DFT results

We ran r2SCAN+U on K₂Mn₂CrO₆ (C2, #5) and found that its volume is 12.8 Å³/atom.
We ran r2SCAN on CaAgCuF₆ (P-31c, #163) and found that its volume is 13.8 Å³/atom.
Experimentally, Cs2Au2Se3 (C2/c) has a volume of 33.66 Å³/atom (diffraction). When Cs₂Au₂Se₃ (C2/c, #15) is calculated with r2SCAN+rVV10, the volume is 33.0 Å³/atom.
We ran r2SCAN on Sc₄CoRh₂Zn (R-3m, #166) and found that its volume is 16.8 Å³/atom.
We ran r2SCAN on Ca₂NiPt₃Ga₄ (P-4m2, #115) and found that its volume is 18.2 Å³/atom.
We ran r2SCAN+rVV10 on C12H10F3N3O (P-1) and found that its volume is 9.8 Å³/atom.
Experimentally, Cr3B7O13Cl (F-43c) has a volume of 9.30 Å³/atom (diffraction). We ran r2SCAN+U on Cr₃B₇O₁₃Cl (F-43c, #219) and found that its volume is 9.3 Å³/atom.
When Mo4SiB (P4/mcc) is calculated with r2SCAN, the volume is 13.3 Å³/atom.
When Sc₄Zr₅ (I4/mmm, #139) is calculated with r2SCAN, the volume is 23.7 Å³/atom.
We ran r2SCAN on La₃YAl₄ (P4/mmm, #123) and found that its volume is 26.6 Å³/atom.
When SrPu₂H₈ (C2/m, #12) is calculated with r2SCAN, the volume is 10.9 Å³/atom.
We ran r2SCAN on Cs₂TlTiOF₅ (I4mm, #107) and found that its volume is 19.6 Å³/atom.